Computed values

Compound	Symmetry	System	measured	Method	Remark	Result
KNaGeAs2	Ima2	-	-	GGA-PBEsol	doubtful: it includes the strain energy of another functional's geometry	ΔEf -0.30 eV atom⁻¹
ZrSnHf2Si4O16	Immm	-1.2% biaxial strain in the (001) plane	-	PET-MAD-S 1.6 (machine-learned potential)	-	strain energy 4.279 meV/atom; ⟨σ∥⟩ (tension positive) -5.830 GPa
TiIrCo2	P4/mmm	-	-	MACE-MPA-0 (machine-learned potential)	-	K0 208 GPa
Cd6SSe5	P2/m	-	-	SevenNet-l3i5 (machine-learned potential)	-	V/N 23.3 A^3/atom
ZnO	F-43m	-1.5% biaxial strain in the (110) plane	unstrained ZnO (P63mc): volume 11.90 Å³/atom (293 K, diffraction)	PET-OMat-S (machine-learned potential)	-	V/N 12.2 A^3/atom
Na2CoSnO4	C2/m	-	-	PET-OMat-S (machine-learned potential)	-	K0 98 GPa
Zn2SnGeO6	R3	+2% biaxial strain in the (0001) plane	-	GGA-PBE	-	V/N 11.1 A^3/atom
Fe5Co3	Cmmm	-0.75% biaxial strain in the (001) plane	-	SevenNet-0 (machine-learned potential)	doubtful: it relaxed to a cell whose proportions differ from the given one's by over 8%	V/N 11.1 A^3/atom
Rb4Mn3CuF12	Amm2	-	-	PBE+U	-	maximum atom-resolved spin moment 4.670 Bohr magnetons
antiperovskite La3AlN	Pm-3m	-	-	PET-MAD-S 1.6 (machine-learned potential)	-	polycrystalline longitudinal sound velocity 4.602 km/s; polycrystalline shear wave velocity 2.744 km/s; θD from the mean sound velocity 305.0 K
Ba2SnTiO6	Pmm2	-	-	r²SCAN	-	V/N 13.6 A^3/atom
HfTiVN3	P3m1	-	-	GGA-PBE	-	V/N 10.1 A^3/atom
In2AlGaSSe3	P3m1	-1.6% uniaxial strain along [1-100]	-	DFT-LDA	-	calculated band-gap energy 0.60 eV
ordered Sn0.2Si0.8C	I-4m2	-	-	PBE+D3(BJ)	-	calculated direct gap Eg,dir 1.227 eV
Mo3ReS8	P-6m2	at 1.5 GPa	-	PBE+D3(BJ)	-	unit cell dimension a 3.129 Å; cell parameter along the c axis 23.59 Å; mass density 6.063 g/cm3; average nearest-neighbor distance ⟨dNN⟩ 2.394 Å; smallest first-neighbour distance of rhenium 2.393 Å; longest Re–X distance (X = first-shell neighbor) 2.393 Å
ordered W0.5Mo0.5O3	P4/mmm	at 5 GPa	-	PET-MAD-S 1.6 (machine-learned potential)	-	V/N 13.3 A^3/atom
PtNi4	R-3m	-	-	rVV10	-	density of states within about 0.2 eV of the Fermi energy 1.613 states/eV per atom; spin polarisation of the electronic states near the Fermi level -76.79 %; maximum atom-resolved spin moment 0.746 Bohr magnetons
ordered Hf0.25Zr0.75C	Pm-3m	+2.4% biaxial strain in the (110) plane	-	GGA-PBEsol	-	V/N 13.0 A^3/atom
orthorhombic Ca2Sn	-	+2.25% shear strain between [010] and [100]	-	GGA-PBE	-	average nearest-neighbor distance ⟨dNN⟩ 3.217 Å; smallest first-neighbour distance of tin 3.151 Å; longest Sn–X distance (X = first-shell neighbor) 3.730 Å
Mg2ZnO3	P-3m1	-3% uniaxial strain along [0001]	-	rigid-ion Morse (force field)	-	V/N 9.2 A^3/atom
W2Se3S	-	sheet, +4.8% biaxial strain in its plane	-	GFN1-xTB (tight binding)	-	hole conductivity effective mass (directional harmonic mean) 1.002 m0; strain energy 51.52 meV/atom; average in-plane stress (tensile positive) 5.102 N/m
GaB3N2P2	Pmm2	-	-	DFT-LDA	-	effective mass of electrons 0.46 m0
YNi2Al3	P6/mmm	-1.5% biaxial strain in the (11-20) plane	unstrained YNi2Al3 (HoNi2.6Ga2.4 type, P6/mmm): a = 9.02, c = 4.07 Å	GGA-PBEsol	-	unit cell dimension a 8.862 Å; cell parameter along the c axis 3.974 Å; mass density 5.227 g/cm3; average nearest-neighbor distance ⟨dNN⟩ 2.527 Å; smallest first-neighbour distance of nickel 2.429 Å; longest Ni–X distance (X = first-shell neighbor) 2.484 Å
SiGe3O8	Immm	-	-	PET-OMAD-S (machine-learned potential)	-	V/N 9.0 A^3/atom
hexagonal CsMgCl3	P6_3/mmc	-0.75% uniaxial strain along [0001]	-	GGA-PBE	-	hole conductivity effective mass (directional harmonic mean) 2.311 m0; strain energy 0.339 meV/atom; axial stress under uniaxial loading (tensile positive) -0.372 GPa
Mg2Zn3SeTe4	R3m	-	-	GGA-PBE	-	unit cell dimension a 4.392 Å; cell parameter along the c axis 54.14 Å; mass density 4.595 g/cm3; average nearest-neighbor distance ⟨dNN⟩ 2.661 Å
InGaNAs	Pmm2	-	-	r2SCAN+rVV10	doubtful: it includes the strain energy of another functional's geometry	ΔEf -0.12 eV atom⁻¹
Hf3SnO8	Amm2	-	-	SCAN	-	effective mass of electrons 0.54 m0
NaAg4Sn2	R-3m	-	-	GGA-PBEsol	-	density of states within about 0.2 eV of the Fermi energy 0.387 states/eV per atom
ferroelectric orthorhombic HfO2	-	-	HfO2 (P21/c): volume 11.53 Å³/atom (diffraction)	GGA-PBEsol	-	V/N 11.0 A^3/atom
Nb4C3N	Pm-3m	-	-	r²SCAN	-	ΔEf -0.80 eV atom⁻¹
LiC	Immm	+4.5% biaxial strain in the (001) plane	unstrained LiC (Immm): highest zone-centre phonon 1872 cm⁻¹ (powder, Raman at room temperature)	PBE+D3(BJ)	without LO-TO splitting	highest optical phonon frequency at Γ 1838 1/cm